With r²SCAN, we obtain for SrPtSbO6 in P312 a magnitude of the Pt spin magnetic moment with spin-orbit coupling of 0.25 μB and a net μ_spin (SOC) of 0.80 μB per formula unit.

With r2SCAN+U+rVV10, we obtain for RbKMn2Br6 in C2/c, no. 15 a main component Vzz of the EFG tensor at Rb of 1.98 ×10²¹ V/m², a Rb quadrupolar asymmetry parameter ηQ of 0.54, a magnitude of e²qQ/h at the Rb site of 6.38 MHz, a highest pure quadrupole resonance frequency of rubidium of 3.34 MHz, a main component Vzz of the EFG tensor at K of -0.75 ×10²¹ V/m² and a K quadrupolar asymmetry parameter ηQ of 0.92.

With r2SCAN+rVV10, we obtain for FrRb4Br5 in Immm, no. 71 a volume of 42 Å^3/atom.

In the lab, C4H6S3 (P21/c) shows a volume of 12.31 Å³/atom (150 K, diffraction). With r2SCAN+rVV10, we obtain for C4H6S3 in P2_1/c, no. 14 a volume of 12 Å^3/atom.

Calculations on WFeP in P21/m with r²SCAN yield a calculated fundamental gap including spin–orbit effects of 0.00 eV.

With r2SCAN+rVV10, we obtain for indium monoselenide in Pnnm, no. 58 a closest In–Se contact distance of 2.64 Å.

With r²SCAN, we obtain for CaTiRh in P4/nmm a spectral width of the hyperbolic regime of 0.00 eV and a mean ε2 over 800–2500 nm (interband only, no Drude term) of 22.

Calculations on Mg2ZnN2 in I4/mmm, no. 139 with r²SCAN yield a mean atoms-in-molecules (AIM) basin volume for Mg of 5.1 Å³, a mean atoms-in-molecules (AIM) basin volume for Zn of 15.5 Å³ and a mean atoms-in-molecules (AIM) basin volume for N of 16.9 Å³.

With r2SCAN+U+rVV10, we obtain for LiV5Cl12 in C2/m a volume of 21 Å^3/atom.

With r²SCAN, we obtain for TiMnIrZn in F-43m, no. 216 a free-carrier plasma energy without interband screening of 3.84 eV, a lowest plasmon energy of 15.05 eV, a solar absorptivity of the opaque material of 48 %, a visible transmittance T_vis at a film thickness of 10 nm of 27 % and a mean ε2 over 800–2500 nm (interband only, no Drude term) of 25.

With r²SCAN, we obtain for NbMnP in Pnma, no. 62 an average net Bader charge per Nb atom of 1.12 e, an average net Bader charge per Mn atom of 0.37 e and an average net Bader charge per P atom of -1.50 e.

Calculations on InZrF5 in C2/c, no. 15 with HSE yield a calculated direct band gap of 4.31 eV and a calculated fundamental gap including spin–orbit effects of 4.29 eV.